formula & symmetry & experiment & method & result \\
\hline
bismuth triborate (BiB3O6) & R-3 & - & G₀W₀@r²SCAN (with r²SCAN's spin-orbit coupling added) & theoretical least direct gap by G0W0 with spin-orbit coupling 6.32 eV; theoretical excess of the least direct gap over the band gap by G0W0 with spin-orbit coupling 0.08 eV \\
calcite-type gallium borate & - & - & r²SCAN & density 4.98 g/cm³; energy above competing phases -28 meV/atom; cohesive energy 5.85 eV/atom \\
Ag(100)|NiO|NiO|NiO at +0.7% strain & - & - & our DFT code (r²SCAN) & work function 3.82 eV; ordering energy 127 meV; film's stress 7.07 N/m; work of separation 0.980 J/m² \\
olivine-type calcium thiosilicate & - & - & r²SCAN & formation energy -1.77 eV per atom \\
gallium-doped Si–14% Ge alloy grown at 800 °C with a dopant concentration of 10^20.7 cm⁻³ & - & - & VASP (PBEsol with hybrid band edges) & log10 of the holes per cm³ 20.57; acceptor level 0.0382 eV; supersaturation 0.541 eV \\
CrVO5 & P4/n & - & r²SCAN+U & density 3.45 g/cm³ \\
InP doped with cadmium to a concentration of 1×10¹⁵ cm⁻³ at a strain of +0.53% & - & - & effective-mass theory with HSE06 parameters and dopant level & binding energy 40.3 meV; rms radius 2.52 nm \\
LiF & Fm-3m & - & DD-r²SCANH & excess of the least direct gap over the band gap by DD-r2SCANH 0.00 eV \\
LaIr2 & Fd-3m & volume = 18.92 Å³/atom (diffraction) & GGA-PBE & volume 19.3 Å³ per atom \\
Zr2Ga3Sb & Pmma & - & r²SCAN & volume 19.9 Å³ per atom \\
Pb2(BF4)F3 & Cm & - & HSE06+D3 & net magnetic moment 0.00 μB per atom \\
4 µm 4H-Al3GaN4 drift layer doped at 2×10¹⁵ cm⁻³ & - & - & PBE bands corrected to HSE06 with PBE electron-phonon scattering, in energy-diffusion and device equations & breakdown voltage 1840 V; peak field at breakdown 4.66 MV/cm \\
GaAs with 10^18.16 beryllium dopant atoms per cubic centimetre, synthesized at 400 °C with the anion share set to 0.7 & - & - & VASP (PBEsol with hybrid band edges) & log10 of the holes per cm³ 18.16; acceptor level 0.0202 eV; log10 of the compensating charge per cm³ 13.15; supersaturation -0.297 eV \\
B33 HfNi & Cmcm & formation enthalpy = -96.7 kJ/mol (by direct synthesis calorimetry) & r²SCAN & formation energy -0.50 eV per atom \\
MgIrSb & F-43m & - & r²SCAN & theoretical band gap 0.00 eV \\
three-coordinate oxygen vacancy neighboring tin and scandium in the polar HfO2 polymorph at a relative chemical potential Δμ(O) of −2 eV & - & - & HSE & depth of the first electron 3.12 eV; optical depth of the first electron 4.61 eV; correlation energy U -0.279 eV \\